rocksalt barium sulfide (Fm-3m, cubic); HSE06+D3; elastic constant C33: 114 GPa; elastic constant C44: 18.4 GPa; elastic constant C66: 18.4 GPa
Bi$_2$I$_4$O$_{13}$ (P2$_1$2$_1$2$_1$, orthorhombic); vdW-DF2; lattice constant a: 5.923 Å; lattice constant b: 12.742 Å; lattice constant c: 17.431 Å [lab value: a = 5.683, b = 12.394, c = 16.849 Å (163 K, diffraction, on the paper's own axes)]
La2O2Te (I4/mmm); r2SCAN+D3; formation energy: -3.33 eV/atom
wolframite indium niobate; BEEF-vdW; volume: 12.6 Å³/atom [lab value: volume 11.96 Å³/atom (diffraction)]
orthorhombic holmium orthoferrite; HSEsol; electronic permittivity: 5.04
Sr$_2$V$_3$O$_{18}$Se$_5$ (Pnma, orthorhombic); HSE06; spin moment of V: 0.70 μB
cobalt(II) fluoride (P4$_2$/mnm, tetragonal); revTPSS; volume: 11.8 Å³/atom [lab value: volume 11.68 Å³/atom (293 K, diffraction)]
Ga$_5$Ba$_4$LiSe$_{12}$ (P-42$_1$c, tetragonal); vdW-DF2; theoretical band gap: 1.27 eV
YbAl2 (Fd-3m); PET-OMat (a learned potential that was trained on PBE), at its own relaxed structure and not DFT's; formation energy: -0.51 eV/atom
Rb$_2$In$_2$Te$_6$O$_{16}$ (P-1, triclinic); HSEsol; theoretical least direct gap: 4.42 eV
pyrite-type platinum diantimonide; r²SCAN; volume: 22.9 Å³/atom [lab value: volume 22.28 Å³/atom (diffraction)]
rhombohedral BiFeO3 (R3c); HSE06+D3; spin moment of Fe: 3.92 μB [lab value: ordered moment 3.8 μB (for Fe, approximate)]
vysotskite (palladium sulfide) (P4$_2$/m, tetragonal); rVV10; formation energy: -0.39 eV/atom [lab value: formation enthalpy -75 kJ/mol]
In$_5$RhCe (P4/mmm, tetragonal); r2SCAN+D4; volume: 23.4 Å³/atom
rubidium carbonate (P2$_1$/c, monoclinic); HSEsol; theoretical band gap: 5.16 eV
Ba (Im-3m); rev-vdW-DF2; bulk modulus: 9 GPa [lab value: bulk modulus 9.6 GPa (bcc)]